When SrAl2ZrO6 (space group R32, No. 155) (pressurized to 4 GPa) is calculated with PBEsol, the volume per atom is 10.0 A^3/atom.
We ran PBEsol on NaCl-type hafnium carbide (ε_[001] = -1%, uniaxial) (remark: without LO-TO splitting) and found that its maximum zone-center phonon frequency (no LO-TO splitting) is 488 cm^-1.
We ran r2SCAN on Sr3Zr2PbO9 (space group P4/mmm, No. 123) and found that its electron effective mass m* is 0.37 m_0.
When TaNb6P7 (space group R-3m) is calculated with PET-MAD-S 1.6 (machine-learned potential), the B_0 is 144 GPa.
When WRu2Al (space group Fm-3m, No. 225) is calculated with PBEsol, the ρ is 12.26 g/cm3, the mean NN distance is 2.629 Å, the lattice parameter along the a axis is 6.071 Å and the ⟨d⟩ from the W site to its 8 NNs is 2.629 Å.
When InBN2 (space group R3m, No. 160) is calculated with RPBE (remark: doubtful: it includes the strain energy of another functional's geometry), the formation energy per atom is 0.35 eV per atom.
We ran LDA on FePtNi (space group P3m1, No. 156) (+1% equibiaxial strain in (0001)) and found that its DOS within ~0.2 eV of E_F is 0.888 states/eV per atom, its mean Fermi velocity ⟨v_F⟩ is 3.899 10⁵ m/s, its spin polarization around the Fermi energy is -56.49 %, its maximum local spin moment is 2.771 Bohr magnetons, its ΔE vs. the undeformed cell is 3.784 meV per atom and its half-trace of the in-plane stress tensor (compression negative) is 4.846 GPa.
When FeCoO2 (space group P2/m, No. 10) (biaxially strained by -2.25% in the (100) plane, cell otherwise fixed) is calculated with PBEsol, the net spin moment is 0.00 Bohr magnetons per atom.
When a sheet of CrCl3 (on the lattice of CrBr3) is calculated with HSEsol, the maximum local spin moment is 2.985 Bohr magnetons.
When CdNiSi2O6 (space group C2/c, No. 15) is calculated with PBE, the maximum local spin moment is 1.629 Bohr magnetons.
When Ge5Si (space group Imm2) (+1.5% biaxial strain in the (001) plane) is calculated with LDA (remark: doubtful: the gap is so narrow that the bands may be inverted), the harmonic mean of the directional hole effective masses is 0.070 m_0.
We ran LDA on RuNiGe2 (space group P21/m, No. 11) (-2.4% equibiaxial strain in (001)) and found that its DOS within ~0.2 eV of E_F is 0.373 states/eV per atom, its ΔE vs. the undeformed cell is 13.24 meV per atom and its half-trace of the in-plane stress tensor (compression negative) is -6.570 GPa.
When In4AlAs2Sb3 (space group R3m, No. 160) is calculated with PBE (remark: doubtful: it includes the strain energy of another functional's geometry), the formation energy per atom is -0.15 eV per atom.
We ran Tersoff (force field) on GeSi2 (space group Imma, No. 74) (pressurized to 6 GPa) and found that its volume per atom is 19.7 A^3/atom.
When RbNaF2 (space group R-3m, No. 166) is calculated with r2SCAN+D3(BJ), the volume per atom is 16.4 A^3/atom.
We ran PBE+U on Ca2MnB6O12 (space group R-3, No. 148) and found that its maximum local spin moment is 4.650 Bohr magnetons.
When SbInP2 (space group Cm, No. 8) is calculated with PET-OMat-S (machine-learned potential), the lowest optical phonon frequency at Γ (imaginary shown as negative) is 34.57 cm^-1.
When MgHgZnTe3 (space group Cm) is calculated with PBEsol, the harmonic mean of the directional hole effective masses is 0.172 m_0.
When Ga4PN3 (space group P-43m, No. 215) (+2% equibiaxial strain in (111)) is calculated with PBEsol, the lattice parameter along the a axis is 4.790 Å, the ρ is 5.320 g/cm3, the mean NN distance is 2.039 Å, the minimum distance from Ga to its nearest neighbors is 2.008 Å, the maximum first-shell Ga–neighbour separation r_max is 2.240 Å and the out-of-plane strain ε_⊥ for the (111) orientation is -0.992 %.
We ran PET-MAD-S 1.6 (machine-learned potential) on LiBeSb (space group P63/mmc) and found that its B_0 is 41 GPa.
When α-Rh2As is calculated with MACE-MPA-0 (machine-learned potential), the G_H is 81.70 GPa, the Young's modulus E in the Hill approximation is 216.4 GPa, the elastic stiffness c11 is 356.9 GPa, the elastic stiffness c12 is 129.5 GPa, the elastic stiffness c44 is 65.34 GPa and the Poisson's ratio (Voigt–Reuss–Hill average) is 0.324.
We ran PBE on InGaAl2O6 (space group R3, No. 146) and found that its electron effective mass m* is 0.28 m_0.
We ran PBE on Pb2F2ClBr (space group P4mm, No. 99) (+3% strain along [100], no Poisson relaxation) and found that its lowest optical phonon frequency at Γ (imaginary shown as negative) is -33.35 cm^-1, its average high-frequency dielectric constant is 4.701 and its polarization-averaged long-wavelength refractive index is 2.168.
When 21R-silicon carbide (ε_[0001] = +1.5%, uniaxial) is calculated with PET-MAD-S 1.6+D3(BJ) (machine-learned potential), the ΔE vs. the undeformed cell is 3.437 meV per atom and the σ_uniaxial (tensile > 0) is 7.229 GPa.
When RuSi2 (space group Fm-3m, No. 225) is calculated with optB88-vdW (remark: without LO-TO splitting), the maximum zone-center phonon frequency (no LO-TO splitting) is 242 cm^-1.
We ran SevenNet-0 (machine-learned potential) on alpha-sodium aluminate and found that its lowest optical phonon frequency at Γ (imaginary shown as negative) is 199.5 cm^-1.
We ran r2SCAN+D3(BJ) on trigonal selenium (space group P3221, No. 154) (ε_[11-20] = -2.25%, uniaxial) and found that its c-axis length is 5.035 Å, its ρ is 4.903 g/cm3, its mean NN distance is 2.385 Å, its minimum distance from Se to its nearest neighbors is 2.384 Å, its maximum first-shell Se–neighbour separation r_max is 2.387 Å and its average lateral strain is 0.644 %. When unstrained Se (P3121) is measured, a = 4.36, c = 4.95 Å (298 K, crystalline). When unstrained Se (gray (metallic), hexagonal, P3121) is measured, the density is 4.81 g/cm³ (293 K).
We ran PW91 on fcc Ir (space group Fm-3m) and found that its DOS within ~0.2 eV of E_F is 0.947 states/eV per atom, its mean Fermi velocity ⟨v_F⟩ is 7.687 10⁵ m/s, its unscreened plasma energy averaged over polarisation directions is 10.48 eV and its product of resistivity and electron mean free path, averaged over directions is 3.720 10⁻¹⁶ Ω m². In the lab, Ir (Fm-3m) shows a product of resistivity and mean free path of 3.8 10⁻¹⁶ Ω m² (film, 295 K, by Fuchs' model, Fuchs-Sondheimer fit of resistivity against thickness).
We ran PET-MAD-S 1.6 (machine-learned potential) on Na3Li3Sb2 (space group P3m1, No. 156) and found that its volume per atom is 24.5 A^3/atom.
We ran MACE-MPA-0 (machine-learned potential) on Fe5Co4Ni (space group R-3m, No. 166) (+2.25% equibiaxial strain in (0001)) and found that its volume per atom is 12.1 A^3/atom.
We ran MACE-MPA-0+D3(BJ) (machine-learned potential) on Mo2SSe2Te (space group P3m1) (P3m1 order with 31% unlike pairs) and found that its volume per atom is 20.5 A^3/atom.
We ran revPBE on MnFe6Co (space group P4/mmm, No. 123) (P4/mmm ordered phase, 0% dissimilar pairs) and found that its DOS within ~0.4 eV of E_F is 0.866 states/eV per atom, its spin polarization around the Fermi energy is 26.74 % and its maximum local spin moment is 2.371 Bohr magnetons.